First-principles data

* zinc-blende GaAs (space group F-43m): r2SCAN+rVV10 elastic tensor component C33 119 GPa, elastic tensor component C44 61.1 GPa, elastic tensor component C66 61.1 GPa [experiment: C44 59.9 GPa (zincblende, 300 K)]
* CrB-type HfPt: optB86b-vdW a 3.372 Å, length of lattice vector b 10.286 Å, length of lattice vector c 4.279 Å
* wurtzite GaN (space group P6_3mc, no. 186), r2SCAN-optimized structure: r2SCANh theoretical energy gap 3.1 eV [experiment: band gap 3.34 eV]
* rock-salt SnTe (space group Fm-3m, no. 225): BLYP (remark: negative for an imaginary frequency, so the structure is unstable in this method) Γ-point TO mode frequency -67.5 cm-1 [experiment: zone-centre TO phonon 3.2 meV, or 25.8 cm⁻¹ (rock salt, 4 K)]
* La2O2Te (space group I4/mmm): revPBE theoretical energy gap 2.1 eV
* rock-salt PbTe (space group Fm-3m): r2SCAN+D4 atomic volume 34 Å^3/atom [experiment: volume 33.36 Å³/atom (120 K, diffraction)]
* TlSe-type TlInTe2: optB88-vdW a 8.608 Å, length of lattice vector c 7.300 Å [experiment: a = 8.478, c = 7.186 Å (diffraction)]
* CsCl-type CsI (space group Pm-3m, no. 221): r2SCANh theoretical energy gap 5.0 eV [experiment: band gap 6.2 eV]
* hexagonal Be (space group P6_3/mmc, no. 194): revPBE (remark: without LO-TO splitting) highest-frequency Γ mode without LO–TO splitting 679 cm-1
* zircon-type YbVO4: BEEF-vdW site-resolved spin magnetic moment of Yb 0.77 μB
* SrIn2As2 (space group P63/mmc): r2SCAN0 a 4.225 Å, length of lattice vector c 18.161 Å [experiment: a = 4.222, c = 18.11 Å (hexagonal EuIn2P2 type, single crystal, 200 K, single-crystal X-ray diffraction)]
* Fe2Ge3 (space group P-4c2): B3LYP theoretical energy gap 0.2 eV